DFT results

crystal & space group & case & method & remark & result \\
\hline
intermetallic LiAuGa & P-6m2, #187 & - & r2SCAN meta-GGA & - & degree of elongation of the equilibrium particle shape 1; Wulff shape flatness 1.639; ⟨γ⟩_Wulff 0.72 J m-2; formation energy of a 5-nanometer particle -0.344 eV per atom; particle sphericity from the Wulff construction 0.92 \\
Hf3ZrO8 & P-1 & - & r2SCAN meta-GGA & - & optical dielectric constant 4.62; lowest optical phonon frequency at Γ 88 cm^-1; highest zone-centre phonon wavenumber with the longitudinal-optical (LO) correction 804 cm^-1 \\
Mg23Zn8GeS32 & P-42m & - & r2SCANh & - & mean atomic volume 22 Å^3/atom \\
actinium tin selenide Ac$_3$SnSe$_2$ & C2/c, #15 & - & HSE06 with spin-orbit coupling & - & calculated energy gap 0.0 eV \\
orthorhombic LiMgN & - & - & HSE06 hybrid DFT & - & total magnetic moment per atom 0.0 μ_B/atom \\
palladium phosphide Pd$_{32}$P & Pm-3m, #221 & treated as non-magnetic & r2SCAN meta-GGA & - & enthalpy of formation 0.0 eV per atom \\
TaV3C & Pnma & (100) surface & BEEF-vdW, on RPBE's structures & - & H adsorption energy (BEEF-vdW) -1.15 eV \\
potassium copper selenide KCuSe & P6$_3$/mmc, #194 & - & r2SCAN meta-GGA & - & density 4.18 g/cm³; decomposition energy (negative if stable) 13 meV/atom; E$_{coh}$ 3.23 eV per atom \\
elpasolite Cs$_2$NaLaBr$_6$ & Fm-3m, #225 & - & r2SCAN+rVV10 & - & enthalpy of formation -2.1 eV per atom \\
Co2Si & Pnma & - & DFT (PBEsol) & - & incompressibility 253 GPa \\
indium titanium nitride In$_2$Ti$_5$N$_3$ & R-3m, #166 & - & DFT (PBEsol) & - & incompressibility 167 GPa \\
yttrium scandium gallium oxide Y$_2$Sc$_2$Ga$_2$O & I4/mmm, #139 & (001) surface & r2SCAN meta-GGA & - & γ$_{surf}$ 0.9 J m-2 \\
B2 HfRh & - & - & r2SCAN meta-GGA & - & rigidity modulus 20 GPa; Young's modulus E 58 GPa \\
KScHBP$_2$O$_9$ & P-1, #2 & - & r2SCAN meta-GGA & - & enthalpy of formation -2.7 eV per atom \\
V3C & P6322 & (10-11) surface & r2SCAN meta-GGA & - & vacuum work function 3.7 eV \\
calcium neodymium telluride CaNd$_2$Te$_4$ & I-42d, #122 & - & an optimally tuned hybrid & 4f levels left out & calculated energy gap 1.9 eV \\
CsLaP$_2$S$_6$ & P2$_1$/c, #14 & - & an estimate of Ce³⁺'s light (PBEsol ΔSCF and a learned potential's force constants, scaled to measurement) & - & estimated Ce³⁺ 5d→4f emission energy 3.20 eV \\
Sn(SCN)F & Pnma & interstitial Cs & the study of a defect (r2SCAN+rVV10, against HSE06's band edges, with one trapped carrier's self-interaction removed) & - & defect formation energy at mid-gap under the most favorable growth conditions 2.38 eV; interstitial E$_f$ at E$_F$ = E$_g$/2 (elemental chemical potential) -0.99 eV \\
nickel cobalt vanadium oxide NiCoV$_4$O$_{12}$ & C2, #5 & - & r2SCAN+U & the magnetic order is undecided & maximum magnetic moment on an individual atom 2.59 μ_B; magnetic polarization J 0.24 T; energy of the lowest non-ferromagnetic order relative to the ferromagnetic state 0.0 meV per magnetic atom \\
potassium neodymium niobium oxide KNd$_2$NbO$_6$ & C2/m, #12 & (001) surface, another termination & r2SCAN meta-GGA & may be polar & γ$_{surf}$ 1.5 J m-2 \\
AgIn$_2$AsSe$_2$ & I-4m2, #119 & (001) surface & r2SCAN+rVV10 & - & electron affinity (semilocal DFT) 5.04 eV; ionisation potential from a semi-local functional 5.17 eV \\
yttrium bismuth aluminum oxide Y$_{17}$Bi$_6$AlO$_{36}$ & P1, #1 & - & r2SCANh & - & mean atomic volume 15 Å^3/atom \\
gold gallium telluride AuGa$_5$Te$_8$ & P-42m, #111 & - & r2SCAN+rVV10 & - & density 6.09 g/cm³; decomposition energy (negative if stable) 8 meV/atom; E$_{coh}$ 3.10 eV per atom \\
Cu$_2$MgGeTe$_4$ & I-42m, #121 & - & the study of doping limits (r2SCAN, against HSE06's band edges) & - & depth of the n-type pinning level below the bottom of the conduction band 0.42 eV \\
strontium tin selenide SrSn$_3$Se$_4$ & Pm, #6 & (001) surface & r2SCAN+rVV10 & may be polar & γ$_{surf}$ 0.4 J m-2 \\
beryllium indium aluminum telluride BeInAlTe$_4$ & I-4, #82 & - & HSE06 hybrid DFT & - & calculated energy gap 1.8 eV \\
Mn2Fe5Al & I4/mmm & - & r2SCAN meta-GGA & - & mean atomic volume 12 Å^3/atom \\
intermetallic Sc$_4$TlAl & P-6m2, #187 & - & r2SCAN meta-GGA & - & total magnetic moment per atom 0.3 μ_B/atom \\
lutetium titanium oxide Lu$_2$TiO$_5$ & Cmcm, #63 & gold at an interstitial site & r2SCAN, against HSE06's band edges & - & defect donor level below the conduction band edge 1.69 eV; deepest defect energy level (above the VBM or below the CBM, whichever is closer) 1.69 eV; acceptor transition level relative to the valence band maximum 3.10 eV \\
iron cobalt germanide FeCo$_2$Ge$_3$ & Pmma, #51 & - & r2SCAN meta-GGA & - & maximum magnetic moment on an individual atom 2.21 μ_B; magnetic polarization J 0.00 T; Fermi-level spin polarization magnitude 0.00 %; energy of the lowest non-ferromagnetic order relative to the ferromagnetic state -42 meV per magnetic atom \\
neodymium gallium antimonide NdGaSb$_2$ & I-42d, #122 & - & r2SCANh & - & enthalpy of formation -0.8 eV per atom \\
intermetallic Ir$_2$Pt & P-3m1, #164 & - & r2SCAN meta-GGA & - & square root of the Fermi-surface average of v_F² 5.83 10⁵ m/s; plasma energy along the a direction 8.65 eV; plasma frequency ω$_p$ along b 8.65 eV; plasma frequency along the c axis 7.26 eV \\